Benchmark for MnSe (P63mc)

Volume
- expt.: 24.70 Å³/atom (diffraction)
- calculated, HSE: 25.88 Å³/atom
- calculated, GGA-PBE: 24.55 Å³/atom
- calculated, r²SCAN: 25.02 Å³/atom
- calculated, r2SCAN+rVV10: 24.63 Å³/atom